Compound	Symmetry	Method	Remark	Result	expt.
Tl2CdZnBr6	#1	r2SCAN+rVV10	-	shortest Zn–Br bond length 2.36 Å; shortest Cd–Br bond length 2.55 Å; shortest Tl–Br bond length 3.19 Å	-
CaLaSi3	#63	r²SCAN	-	zz component of the Ca electric-field-gradient tensor in its principal axis system -0.26 ×10²¹ V/m²; (Vxx − Vyy)/Vzz at the Ca site 0.09; magnitude of CQ(Ca) 0.260 MHz; highest Ca NQR frequency 0.056 MHz; zz component of the La electric-field-gradient tensor in its principal axis system -2.58 ×10²¹ V/m²; (Vxx − Vyy)/Vzz at the La site 0.71	-
BiMgIO6	#149	r²SCAN	-	zz component of the O electric-field-gradient tensor in its principal axis system 14.7 ×10²¹ V/m²; (Vxx − Vyy)/Vzz at the O site 0.35; magnitude of CQ(O) 9.07 MHz; highest O NQR frequency 2.66 MHz	-
Cs2UTe3O12	#166	r²SCAN	-	total DOS at the Fermi energy calculated with SOC 0.09 per eV per atom	-
RbCaTiF6	#74	r2SCAN+U	-	valence-band separation Ev1 − Ev2 within the VBM spin channel 0.00 eV	-
ordered Hg0.75Zn0.25Cl2	#166	r2SCAN+rVV10	-	shortest Zn–Cl bond length 2.49 Å; shortest Hg–Cl bond length 2.65 Å	-
Rb2MnH6	#225	r²SCAN	-	net spin moment 0.00 μB per atom	-
thallous chlorate (TlClO3)	#160	r²SCAN	-	mean atomic volume 17.1 Å^3/atom	-
GeAsP	C2	r2SCAN+rVV10	-	effective electron mass at 9° to the c direction 0.37 m₀; electron mass parallel to the b-axis 0.38 m₀; CB effective mass me* at 9° from the a* direction 0.75 m₀	-
Ti4NbIr3	#47	r²SCAN	-	C44 123 GPa; C55 85.4 GPa; C66 88.1 GPa	-
La4Hf3O12	#2	r²SCAN	-	Pugh's ratio B/G 2.47; longitudinal wave velocity 5.59 km s⁻¹; shear wave velocity 2.87 km s⁻¹; mean sound velocity vm 3.21 km s⁻¹; Debye temp. 391 K; minimum lattice thermal conductivity 1.1 W/mK	-
C17H9ClO3	#2	r2SCAN+rVV10	-	shortest C–H bond length 1.08 Å; shortest C–O bond length 1.21 Å; minimum C–C interatomic distance 1.35 Å; shortest C–Cl bond length 1.72 Å	-
TlPrIn2I6	#146	r2SCAN+rVV10	-	in-plane (ab) hole effective mass 0.96 m₀; hole mass parallel to the c-axis 3.1 m₀	-
WCrCoIr	Pmmm	r²SCAN	-	volume magnetization μ0M 0.21 T; spin polarization at the Fermi level -9 %	-
Li2La3In4	#12	r²SCAN	-	shortest Li–In bond length 2.89 Å; shortest La–In bond length 3.36 Å	-
Zr4Zn	#87	r²SCAN	-	⟨ε2^inter⟩ (800–2500 nm) 52	-
Cs2CuF8	#12	r²SCAN	-	minimum F–F interatomic distance 1.40 Å; shortest Cu–F bond length 1.78 Å; shortest Cs–F bond length 3.06 Å	-
LaAuOTe	#129	r2SCAN shifted to the HSE06 gap	-	refractive index in the long-wavelength limit 3.01; ion-clamped dielectric constant 9.06; refractive index at a wavelength of 589 nm 3.51; Δn(λ → ∞) 0.099; birefringence value (Δn) at λ = 589 nm 0.115; E_onset (direct absorption, α = 1/μm) 1.71 eV	-
SbXe2F9	#9	r2SCAN+rVV10	-	hole effective mass at 10° from the a* axis 15 m₀; hole band mass in a direction inclined at 10° to [001] 40 m₀	-
SrLaAuTe2Se	#63	r2SCAN+rVV10	-	electron DOS mass mde 0.66 m₀; effective density of states for electrons at room temperature 1.4e+19 per cm³; E_CB2 − E_CB1 0.03 eV; effective mass of a hole (m*h) 0.68 m₀; mh* (DOS) 0.95 m₀; effective valence band density of states (300 K) 2.3e+19 per cm³	-
rock-salt LaS	Fm-3m	r2SCAN+rVV10	-	average Bader charge of La 1.58 e; average Bader charge of S -1.58 e	-
Ti4AuIn	#65	r²SCAN	-	C44 77.6 GPa; C55 94.4 GPa; C66 77.4 GPa	-
LaIrIn3	Pnma	r²SCAN	-	formation energy per atom -0.59 eV/atom	-
Fe3Ni	Cmmm	r²SCAN	metallic, and in good metals electrons carry most of the heat	Pugh's ratio B/G 3.46; longitudinal wave velocity 5.55 km s⁻¹; shear wave velocity 2.53 km s⁻¹; mean sound velocity vm 2.86 km s⁻¹; Debye temp. 377 K; minimum lattice thermal conductivity 1.2 W/mK	-
Sr2CaPd	#63	r²SCAN	-	imaginary dielectric function ε2 (interband only) at 3 eV 4.3; imaginary dielectric function ε2 (interband only) at 5 eV 2.2	-
Pd2GaAs	#14	r²SCAN	-	magnitude of CQ(As) 55.8 MHz; highest As NQR frequency 28.0 MHz	-
Ni2PdP	#63	r²SCAN	-	mean atoms-in-molecules (AIM) basin volume for Ni 10.2 Å^3; mean atoms-in-molecules (AIM) basin volume for Pd 15.0 Å^3; mean atoms-in-molecules (AIM) basin volume for P 11.9 Å^3	-
Ca8CuN2	#12	r²SCAN	-	electron count per formula unit in the interstitial region 2.83	-
iron thiogallate (FeGa2S4)	#121	r²SCAN	-	paramagnetic Curie–Weiss temperature -90 K	FeGa2S4 (P-3m1): Curie-Weiss temperature -160 K (from the magnetic susceptibility)
CaLaRh2Ga4	#38	r²SCAN	-	mean atomic volume 19.6 Å^3/atom	-
KSnS4	#14	r2SCAN+rVV10	-	C44 14.5 GPa; C55 10.5 GPa; C66 17.1 GPa; C15 2.5 GPa; C25 4.5 GPa; C35 1.0 GPa	-
Ba3Cu2Zn4	#187	r²SCAN	-	minimum Cu–Cu interatomic distance 2.60 Å; shortest Cu–Zn bond length 2.60 Å; minimum Zn–Zn interatomic distance 2.60 Å; shortest Ba–Cu bond length 3.36 Å	-